{"formula": "Na11Au9", "sg": "R-3m", "xc": "r2SCAN", "net spin moment [μB per atom]": 0.00}
{"formula": "CsMn2PO", "sg": "Cmcm, No. 63", "xc": "r2SCAN+rVV10", "volume per atom [Å³/atom]": 21.9}
{"formula": "Cs2P3 (cesium phosphide)", "sg": "Fmmm, No. 69", "measured": "volume 35.29 Å³/atom (diffraction)", "xc": "r2SCAN+rVV10", "volume per atom [Å³/atom]": 35.0}
{"formula": "BaMgZnP2 (barium magnesium zinc phosphide)", "sg": "P-3m1, No. 164", "xc": "r2SCAN", "theoretical density [g/cc]": 4.07, "E_compound − E_competing phases [meV per atom]": 26, "E_coh [eV atom⁻¹]": 3.36}
{"formula": "KLaTcO4 (potassium lanthanum technetium oxide)", "sg": "P4/nmm, No. 129", "xc": "r2SCAN", "largest atomic magnetic moment [Bohr magnetons]": 1.30, "μ0M [T]": 0.00, "magnetic energy difference ΔE = E_other − EFM (lowest-energy other order) [meV per magnetic atom]": -122}
{"formula": "NaTlCl2 (sodium thallium chloride)", "sg": "Cmcm, No. 63", "xc": "r2SCAN+rVV10", "heat of formation [eV atom⁻¹]": -1.63}
{"formula": "CoVO3 (cobalt vanadium oxide)", "sg": "P-1, No. 2", "xc": "r2SCAN+U", "calculated smallest valence-to-conduction band separation at the same k-point [eV]": 1.40}
{"formula": "intermetallic K2SrSn4", "sg": "R3m, No. 160", "xc": "PBE", "heat of formation [eV atom⁻¹]": -0.34}
{"formula": "Dy4Te3S4", "sg": "C2/m, No. 12", "xc": "r2SCAN", "heat of formation [eV atom⁻¹]": -1.99}
{"formula": "BeHPO4·H2O", "sg": "Cc, No. 9", "xc": "r2SCAN", "volume per atom [Å³/atom]": 9.4}
{"formula": "Na2Li3(N3)5", "sg": "C2/m", "xc": "r2SCAN", "theoretical density [g/cc]": 1.93, "E_compound − E_competing phases [meV per atom]": 42, "E_coh [eV atom⁻¹]": 4.07}
{"formula": "La2Ni9Sb (lanthanum nickel antimonide)", "sg": "Cmmm, No. 65", "xc": "r2SCAN", "theoretical density [g/cc]": 8.65, "E_compound − E_competing phases [meV per atom]": 70, "E_coh [eV atom⁻¹]": 4.66, "DOS at the Fermi level [per eV per atom]": 0.65}
{"formula": "TlLu2AsS2", "sg": "P-3m1, No. 164", "xc": "HSE06", "calculated smallest valence-to-conduction band separation at the same k-point [eV]": 2.52}
{"formula": "Chevrel-phase TlMo6Se8", "xc": "r2SCAN", "volume per atom [Å³/atom]": 22.3}
{"formula": "tetragonal spinel MnV2O4", "sg": "I4_1/a, No. 88", "case": "gap: own, wavelength: 589, thickness: 500", "xc": "r2SCAN+U with independent particles and r2SCAN+U's gap, at long wavelengths", "n(0) (IPA)": 2.36, "static birefringence Δn (IPA)": 0.121}
{"formula": "intermetallic Li2Ba2Pt12Ga3", "sg": "C2/m, No. 12", "case": "spin-unpolarized", "xc": "r2SCAN", "theoretical density [g/cc]": 14.11, "E_coh [eV atom⁻¹]": 5.06, "DOS at the Fermi level [per eV per atom]": 0.433}